First-principles data

Cu3Au-type Pt3Mn, (111) face, d_slab = 9.1 Å | GGA-PBE | electronic DOS in a window of about ±0.2 eV centered on the Fermi energy: 0.987 states/eV per atom | spin polarisation in the vicinity of the Fermi level: -1.25 % | highest spin moment of any atom: 4.016 μB
FeZr2 in I4/mcm, no. 140, (101) face, d_slab = 6.3 Å | r²SCAN | average nearest-neighbor distance ⟨d_NN⟩: 2.500 Å | extent of the slab's atomic coordinates along the surface normal: 4.652 Å | separation of the closest pair of atoms: 2.454 Å
ordered Mg0.6Zn0.4O in I4/mmm, no. 139, (110) face, d_slab = 8.5 Å | B3LYP | calculated smallest valence-to-conduction band gap at the same k-point: 4.507 eV
Sc2Ge2Te5 in P-3m1, I substituting for Te (next to 6 Ge), 1 in 20 | DFT-LDA | calculated widest DOS gap near the Fermi level E_F: 0.703 eV | calculated occupied-unoccupied gap: 0.000 eV
MoWTa in P3m1, no. 156 | rev-vdW-DF2 | calculated E_g: 0.0 eV
cubic niobium monocarbide, (001) face, d_slab = 13.5 Å | GGA-PBE | surface energy γ: 1.4 J m⁻²; vs experimental value: NbC (Fm-3m): mean surface energy = 2.35 J/m²
Janus SnSSe, 2D form, 2-layer-thick film | PBE+D3(BJ) (remark: doubtful) | IP: 6.4 eV
ordered Si0.5Ge0.5 in Cm, no. 8, Sb(Ge) (next to 1 Ge and 3 Si), -1% (10-10) biaxial strain ({211} of the parent cubic lattice), 1 out of 27 replaced | PET-OMAD-S (machine-learned potential) | substitution energy E_sub: 0.8 eV
CuCoSi4 in R-3m, no. 166, (11-20) face, d_slab = 5.8 Å | MACE-MPA-0 (machine-learned potential) | surface energy γ: 1.0 J m⁻²
LiAgF2 in P63/mmc, (11-20) surface, 4.4 Å film | GGA-PBEsol | average nearest-neighbor distance ⟨d_NN⟩: 1.979 Å | extent of the slab's atomic coordinates along the surface normal: 2.974 Å | separation of the closest pair of atoms: 1.865 Å
Nb4CN3 in Cm, no. 8, Va(N)^0 (site 3 of 3), pure-element reservoirs, 24-atom supercell | GGA-PBE | ΔE_f: 3.7 eV
fcc yttrium | TPSS | volume: 32 Å³ per atom; vs experimental value: Y (P63/mmc): volume = 33.01 Å³/atom (diffraction)
TiZrGe2Si2 in C2, no. 5 | TPSS | electronic DOS in a window of about ±0.4 eV centered on the Fermi energy: 0.342 states/eV per atom
NiTiSi in P4/nmm, no. 129, (100) face, d_slab = 3.6 Å | DFT-LDA | work function φ: 4.1 eV
alpha-PbF2 in Pnma, (010) surface, 5.8 Å film | PBE0@PBE | calculated E_g: 6.5 eV; vs experimental value: bulk PbF2 (cubic, Fm-3m): band gap = 5.0 eV
SnPtS4 in P2/m | GLLB-SC | calculated E_g: 1.1 eV